Calculated properties

HSE06 gives ordered Sr0.75Ca0.25O in Pm-3m, #221 a calculated energy band gap of 4.86 eV.
r2SCAN predicts that Ba4Ag3Mn2O4S4 in Ibam, #72 has a calculated energy band gap of 0.00 eV.
HSE06 gives InSb3S6 in Cmc2_1, #36 a calculated energy band gap of 2.01 eV.
r2SCAN predicts that RbAgO2 in Cmcm, #63 has a calculated energy band gap of 1.45 eV.
r2SCAN+U predicts that YCrO4F in C2/m has a calculated energy band gap of 2.66 eV.
HSE06 gives RbMg4P3 in P4/mmm, #123 a calculated energy band gap of 1.92 eV.
HSE06 predicts that BaHfS3 in Pnma, #62 has a calculated energy band gap of 2.04 eV.
G0W0 with spin-orbit coupling gives RbAlS3 in Cc, #9 a calculated energy band gap of 4.77 eV.
HSE06 gives inverse spinel NiGa2O4 in Imma, #74 a calculated energy band gap of 3.11 eV. Experiment gives NiGa2O4 (alloy, Fd-3m) a band gap of 3.8 eV (film, spectroscopic ellipsometry).
HSE06 gives BaCdF4 in I4_1/amd, #141 a calculated energy band gap of 6.31 eV.
HSE06 gives vacancy-ordered double perovskite Cs2TeCl6 in Fm-3m a calculated energy band gap of 3.40 eV. In the lab, Cs2TeCl6 (Fm-3m) shows an optical gap of 3.15 eV (powder, 300 K, UV-vis absorption).
HSE06 gives Mn2Te3O8 in C2/c a calculated energy band gap of 3.60 eV.